Simulation summary

[PET-MAD-S 1.6 (machine-learned potential)] Hg6S2Se3Te in P3m1, on the lattice of Cd6S2Se3Te: shear modulus (Hill average) = 12.22 GPa, Young's modulus (Hill average) = 34.08 GPa, elastic constant C11 = 71.27 GPa, elastic constant C12 = 47.76 GPa, elastic constant C13 = 40.86 GPa, elastic constant C33 = 84.94 GPa
[MACE-MPA-0+D3(BJ) (machine-learned potential)] TlSbO2 in P4mm: shear modulus (Hill average) = 12.20 GPa, Young's modulus (Hill average) = 30.97 GPa, elastic constant C11 = 63.17 GPa, elastic constant C12 = 61.67 GPa, elastic constant C13 = 9.07 GPa, elastic constant C33 = 11.77 GPa
[GFN1-xTB (tight binding)] SiGe in Cm: shear modulus (Hill average) = 39.18 GPa, Young's modulus (Hill average) = 100.5 GPa
[DFT-LDA] MgCl2 in P-4m2: shear modulus (Hill average) = 7.51 GPa, Young's modulus (Hill average) = 19.92 GPa, energy relative to the R-3m structure = 151.3 meV/atom, Poisson's ratio (Hill average) = 0.325
[r2SCAN meta-GGA] diamond cubic Si: shear modulus (Hill average) = 68.57 GPa, Young's modulus (Hill average) = 166.5 GPa, elastic constant C11 = 167.8 GPa, elastic constant C12 = 61.55 GPa, elastic constant C44 = 81.34 GPa [measured: shear modulus = 64.1 GPa, Young's modulus = 160 GPa (298 K), C11 = 165.8 GPa (cubic, 298 K), C12 = 64 GPa (cubic, single crystal, 298 K, adiabatic), C44 = 79.2 GPa (293 K)]
[PET-MAD-S 1.6 (machine-learned potential)] Ta2V3CN4 in I4/mmm: shear modulus (Hill average) = 142.5 GPa, Young's modulus (Hill average) = 364.6 GPa, elastic constant C11 = 454.9 GPa, elastic constant C12 = 283.5 GPa, elastic constant C13 = 108.8 GPa, elastic constant C33 = 570.5 GPa
[PET-OMAD-S (machine-learned potential)] Ga8P5Bi2Sb in R3m: shear modulus (Hill average) = 27.82 GPa, Young's modulus (Hill average) = 72.42 GPa, elastic constant C11 = 98.56 GPa, elastic constant C12 = 43.16 GPa, elastic constant C13 = 36.43 GPa, elastic constant C33 = 118.1 GPa
[PET-OMat-S (machine-learned potential)] InGaNSb in R3m: shear modulus (Hill average) = 21.14 GPa, Young's modulus (Hill average) = 56.69 GPa, elastic constant C11 = 89.20 GPa, elastic constant C12 = 50.08 GPa, elastic constant C13 = 36.44 GPa, elastic constant C33 = 110.8 GPa
[PET-OMat-S (machine-learned potential)] BAlAsSb in Pmm2: shear modulus (Hill average) = 42.01 GPa, Young's modulus (Hill average) = 106.2 GPa
[MACE-MPA-0 (machine-learned potential)] GaSc5N6 in P-3m1: shear modulus (Hill average) = 136.9 GPa, Young's modulus (Hill average) = 334.1 GPa, elastic constant C11 = 406.1 GPa, elastic constant C12 = 109.0 GPa, elastic constant C13 = 84.39 GPa, elastic constant C33 = 422.3 GPa
[PET-OMat-S (machine-learned potential)] TaW2MoP4 in Amm2: shear modulus (Hill average) = 134.1 GPa, Young's modulus (Hill average) = 332.5 GPa, Poisson's ratio (Hill average) = 0.240, longitudinal speed of sound in a polycrystal = 6.052 km/s, transverse speed of sound in a polycrystal = 3.540 km/s, elastic Debye temperature = 474.9 K
[DFT (PBEsol)] In2GaAlSe6 in P-6m2 (remark: doubtful): shear modulus (Hill average) = 19.35 GPa, Young's modulus (Hill average) = 52.79 GPa, elastic constant C11 = 86.17 GPa, elastic constant C12 = 69.33 GPa, elastic constant C13 = 37.40 GPa, elastic constant C33 = 122.3 GPa
[PET-OMat-S (machine-learned potential)] HfGa4 in Im-3m: shear modulus (Hill average) = 18.48 GPa, Young's modulus (Hill average) = 49.10 GPa, elastic constant C11 = 53.18 GPa, elastic constant C12 = 44.92 GPa, elastic constant C44 = 43.77 GPa, highest zone-centre vibration of the computed cell = 232.4 cm⁻¹
[GFN1-xTB (tight binding)] rock-salt GaAs: shear modulus (Hill average) = 21.48 GPa, Young's modulus (Hill average) = 58.30 GPa, energy relative to the zinc blende structure = 213.9 meV/atom, Poisson's ratio (Hill average) = 0.357, longitudinal speed of sound in a polycrystal = 3.977 km/s, transverse speed of sound in a polycrystal = 1.875 km/s [measured: GaAs (F-43m): Young's modulus = 116 GPa, Poisson's ratio = 0.24, longitudinal speed of sound = 5.2 km/s (293 K), transverse speed of sound = 3.35 km/s (single crystal, 300 K, piezoelectrically active shear mode); GaAs (phase not stated): shear modulus = 46.6 GPa (isotropic average)]
[PET-OMat-S (machine-learned potential)] CdBeSSe in Cm: shear modulus (Hill average) = 27.99 GPa, Young's modulus (Hill average) = 72.79 GPa, Poisson's ratio (Hill average) = 0.300, longitudinal speed of sound in a polycrystal = 4.654 km/s, transverse speed of sound in a polycrystal = 2.487 km/s, elastic Debye temperature = 298.2 K
[SevenNet-0 (machine-learned potential)] W3GeV5 in Fmm2: shear modulus (Hill average) = 34.31 GPa, Young's modulus (Hill average) = 97.74 GPa
[MACE-MPA-0 (machine-learned potential)] CdZnSi2O6 in R3: shear modulus (Hill average) = 54.86 GPa, Young's modulus (Hill average) = 140.2 GPa, elastic constant C11 = 337.2 GPa, elastic constant C12 = 132.3 GPa, elastic constant C13 = 36.86 GPa, elastic constant C33 = 91.23 GPa
[MACE-MPA-0 (machine-learned potential)] B2 RuAl in Pm-3m: shear modulus (Hill average) = 120.6 GPa, Young's modulus (Hill average) = 298.6 GPa, elastic constant C11 = 354.8 GPa, elastic constant C12 = 107.8 GPa, elastic constant C44 = 118.7 GPa [measured: shear modulus = 106 GPa (polycrystal, experimental column of Table 8), Young's modulus = 267 GPa (B2)]
[GFN1-xTB (tight binding)] Ga6AlSb2As5 in Cm: shear modulus (Hill average) = 26.62 GPa, Young's modulus (Hill average) = 69.06 GPa, Poisson's ratio (Hill average) = 0.297, Vickers hardness (empirical estimate) = 4.020 GPa, longitudinal speed of sound in a polycrystal = 4.271 km/s, transverse speed of sound in a polycrystal = 2.295 km/s
[PET-MAD-S 1.6 (machine-learned potential)] PtAu in P-6m2: shear modulus (Hill average) = 32.88 GPa, Young's modulus (Hill average) = 92.82 GPa, elastic constant C11 = 280.8 GPa, elastic constant C12 = 160.5 GPa, elastic constant C13 = 127.6 GPa, elastic constant C33 = 212.5 GPa
[EAM (force field)] CoNiCu2 in Cmmm: shear modulus (Hill average) = 68.15 GPa, Young's modulus (Hill average) = 177.0 GPa, Poisson's ratio (Hill average) = 0.298, longitudinal speed of sound in a polycrystal = 5.155 km/s, transverse speed of sound in a polycrystal = 2.763 km/s, elastic Debye temperature = 408.4 K
[PET-OMat-S (machine-learned potential)] In4P2AsSb in Amm2: shear modulus (Hill average) = 25.56 GPa, Young's modulus (Hill average) = 65.04 GPa, Poisson's ratio (Hill average) = 0.273, Vickers hardness (empirical estimate) = 3.859 GPa, longitudinal speed of sound in a polycrystal = 4.034 km/s, transverse speed of sound in a polycrystal = 2.255 km/s
[PET-OMat-S (machine-learned potential)] TiNbCu4Al2 in Pmm2: shear modulus (Hill average) = 53.43 GPa, Young's modulus (Hill average) = 140.5 GPa
[PET-MAD-S 1.6 (machine-learned potential)] PtAgCuAl in Pmmm: shear modulus (Hill average) = 54.58 GPa, Young's modulus (Hill average) = 145.4 GPa, Poisson's ratio (Hill average) = 0.332, longitudinal speed of sound in a polycrystal = 4.376 km/s, transverse speed of sound in a polycrystal = 2.196 km/s, elastic Debye temperature = 301.2 K